Simulation summary

Q: What does PBEsol give for the vanadium palladium nickel germanide VPd₄Ni₃Ge₄ (space group Amm2, #38)?
A: The cell parameter a is 3.490 Å, the lattice parameter b is 7.359 Å and the cell parameter along the c axis is 12.81 Å.

Measurements on ThFe2Ge2 (I4/mmm) find a = 4.098, c = 10.222 Å (ThCr2Si2 type).
Task: estimate the r2SCAN result for the thorium iron germanide ThFe₂Ge₂ (space group I4/mmm, #139).
Answer: cell parameter a 4.114 Å and cell parameter along the c axis 9.763 Å

Task: estimate the PBEsol result for the magnesium cadmium mercury telluride Mg₂CdHgTe₄ (space group I4̄, #82).
Answer: cell parameter a 6.496 Å and cell parameter along the c axis 12.84 Å

Q: What does r2SCAN give for the Ti-V-Ir compound Ti₅VIr₆ (space group Immm, #71)?
A: The cell parameter a is 4.148 Å, the lattice parameter b is 6.969 Å, the cell parameter along the c axis is 12.22 Å, the crystal density is 13.58 g/cm^3, the ⟨d_NN⟩ is 2.608 Å and the shortest interatomic distance is 2.578 Å.

Q: What does r2SCAN give for the Ti-Ta-W compound TiTaW (space group P3m1, #156)?
A: The cell parameter a is 4.532 Å and the cell parameter along the c axis is 2.832 Å.

Q: What does r2SCAN give for the strontium aluminum phosphide SrAl₂P₂ (space group P6₃/mmc, #194)?
A: The cell parameter a is 3.900 Å and the cell parameter along the c axis is 17.29 Å.

Task: estimate the r2SCAN result for Mn_Zn in LN-type zinc metatitanate (12.5% Mn substitution).
Answer: cell parameter a 5.103 Å, cell parameter along the c axis 13.76 Å, ⟨d_NN⟩ (dopant site, 6-fold coordination) 2.153 Å and lattice volume change on a per-atom basis 0.492 %

Q: What does r2SCAN give for Ga substituting for Ti in TiSi2C3 (space group P3m1) (1 in 9)?
A: The cell parameter a is 3.137 Å, the cell parameter along the c axis is 7.894 Å, the ⟨d_NN⟩ (dopant site, 4-fold coordination) is 2.029 Å and the lattice volume change on a per-atom basis is -0.203 %.

Task: estimate the PBEsol result for C_B in MnB (manganese monoboride) (space group Cmcm, #63) (25% C substitution).
Answer: cell parameter a 2.954 Å, lattice parameter b 7.394 Å, cell parameter along the c axis 2.895 Å, ⟨d_NN⟩ (dopant site, 2-fold coordination) 1.745 Å and lattice volume change on a per-atom basis -1.842 %

Q: What does HSE06 give for Ge_O in zircon-type yttrium vanadate (1 out of 24)?
A: The cell parameter a is 7.126 Å, the cell parameter along the c axis is 6.500 Å, the average distance from the impurity site to its closest neighbour is 1.937 Å and the lattice volume change on a per-atom basis is 3.781 %.

Task: estimate the r2SCAN result for RhPt5 (space group Cmmm).
Answer: cell parameter a 3.913 Å, lattice parameter b 11.77 Å, cell parameter along the c axis 3.916 Å, crystal density 19.85 g/cm^3, ⟨d_NN⟩ 2.757 Å and shortest interatomic distance 2.756 Å

Task: estimate the r2SCAN result for Lu substituting for Zr in La2Zr2O7 (space group Fd-3m) (1 in 8).
Answer: cell parameter a 10.83 Å, ⟨d_NN⟩ (dopant site, 6-fold coordination) 2.181 Å and lattice volume change on a per-atom basis 0.518 %

Q: What does r2SCAN give for the Sc-Cu-Ga compound ScCuGa₂ (space group Cmcm, #63)?
A: The cell parameter a is 4.103 Å, the lattice parameter b is 9.696 Å and the cell parameter along the c axis is 6.380 Å.

Q: What does PBEsol give for the Ta-V-Pd compound TaVPd₆ (space group P4/mmm, #123)?
A: The cell parameter a is 5.496 Å and the cell parameter along the c axis is 3.877 Å.

Task: estimate the r2SCAN result for Ag substituting for Cu in Pd5CuIn2 (space group Pbam) (1 in 4).
Answer: cell parameter a 5.572 Å, lattice parameter b 11.05 Å, cell parameter along the c axis 4.105 Å, ⟨d_NN⟩ (dopant site, 12-fold coordination) 2.848 Å and lattice volume change on a per-atom basis 1.065 %

Q: What does r2SCAN give for Y₂CSe (space group P6₃/mmc, #194)?
A: The cell parameter a is 3.765 Å and the cell parameter along the c axis is 13.25 Å.

Task: estimate the r2SCAN result for D019 Fe3Ga (space group P63/mmc).
Answer: cell parameter a 5.161 Å and cell parameter along the c axis 4.225 Å

Q: What does r2SCAN give for Fe substituting for Cu in NbWMoCu (space group F-43m) (1 in 8)?
A: The cell parameter a is 6.282 Å, the ⟨d_NN⟩ (dopant site, 8-fold coordination) is 2.686 Å and the lattice volume change on a per-atom basis is -0.125 %.

Task: estimate the r2SCAN result for Ni substituting for Co (site 2 of 2) in Co3Cu4 (space group R-3m) (8.33% Ni).
Answer: cell parameter a 2.478 Å, cell parameter along the c axis 44.35 Å, ⟨d_NN⟩ (dopant site, 12-fold coordination) 2.513 Å and lattice volume change on a per-atom basis -0.224 %

Q: What does PBEsol give for Au6AgIn2 (space group P42/mnm)?
A: The cell parameter a is 8.877 Å, the cell parameter along the c axis is 4.051 Å, the crystal density is 15.81 g/cm^3, the ⟨d_NN⟩ is 2.883 Å and the shortest interatomic distance is 2.874 Å.

Task: estimate the r2SCAN result for the lanthanum iridium zinc boride LaIr₂Zn₂B (space group P4/mmm, #123).
Answer: cell parameter a 4.146 Å and cell parameter along the c axis 5.736 Å

Task: estimate the PBEsol result for Zn_Ca in cubic pyrochlore calcium pyrotantalate (1 out of 8).
Answer: cell parameter a 10.39 Å, ⟨d_NN⟩ (dopant site, 2-fold coordination) 1.879 Å and lattice volume change on a per-atom basis -0.667 %

Q: What does r2SCAN give for Pb_In in Mg-In-Sn compound Mg₉InSn₂ (space group P4/mmm, #123) (1 out of 4)?
A: The cell parameter a is 4.447 Å, the cell parameter along the c axis is 13.49 Å, the ⟨d_NN⟩ (dopant site, 12-fold coordination) is 3.182 Å and the lattice volume change on a per-atom basis is 0.342 %.

Task: estimate the r2SCAN result for the La-Pt-Al compound LaPt₄Al₃ (space group C2/m, #12).
Answer: cell parameter a 7.393 Å, lattice parameter b 4.270 Å, cell parameter along the c axis 9.305 Å, crystal density 11.73 g/cm^3, ⟨d_NN⟩ 2.616 Å and average nearest-neighbor distance around Pt (CN = 4) 2.573 Å

Task: estimate the r2SCAN result for the Mn-Pt-Zn compound MnPt₂Zn₈ (space group Immm, #71) (remark: not the ground state).
Answer: cell parameter a 4.272 Å, lattice parameter b 7.119 Å, cell parameter along the c axis 10.53 Å, crystal density 10.05 g/cm^3, ⟨d_NN⟩ 2.602 Å and shortest interatomic distance 2.587 Å

Q: What does r2SCAN give for Ni_Au (9-fold site) in Sr-Mg-Au compound Sr₃Mg₄Au₄ (space group Immm, #71) (1 out of 12)?
A: The cell parameter a is 4.316 Å, the lattice parameter b is 8.268 Å, the cell parameter along the c axis is 15.29 Å, the ⟨d_NN⟩ (dopant site, 9-fold coordination) is 2.918 Å and the lattice volume change on a per-atom basis is -0.899 %.

When La3AlN (Pm-3m) is measured, a = 5.09 Å (X-ray diffraction).
Q: What does r2SCAN give for antiperovskite La₃AlN (space group Pm3̄m, #221)?
A: The cell parameter a is 5.101 Å.

Q: What does r2SCAN give for the calcium hafnium nitride CaHfN₂ (space group R3̄m, #166)?
A: The cell parameter a is 3.279 Å and the cell parameter along the c axis is 16.75 Å.

Q: What does r2SCAN give for the Ta-Mn-Fe compound Ta₂MnFe (space group P4/mmm, #123)?
A: The cell parameter a is 3.056 Å and the cell parameter along the c axis is 6.080 Å.

Task: estimate the PBEsol result for Fe substituting for Ni (site 1 of 2) in Ni6CuGe (space group P-6m2) (1 in 18).
Answer: cell parameter a 4.967 Å, cell parameter along the c axis 4.045 Å, ⟨d_NN⟩ (dopant site, 12-fold coordination) 2.487 Å and lattice volume change on a per-atom basis 0.483 %

Q: What does PBEsol give for the lanthanum scandium aluminum oxide LaScAl₂O₆ (space group Imm2, #44)?
A: The cell parameter a is 5.291 Å, the lattice parameter b is 7.399 Å, the cell parameter along the c axis is 5.216 Å, the crystal density is 5.429 g/cm^3, the ⟨d_NN⟩ is 1.958 Å and the shortest interatomic distance is 1.873 Å.

Task: estimate the HSE06 result for a 2D sheet of ordered InSe₀.₇₅S₀.₂₅.
Answer: cell parameter a 4.000 Å, lattice parameter b 6.924 Å and vertical height h between the lowest and highest atoms 5.350 Å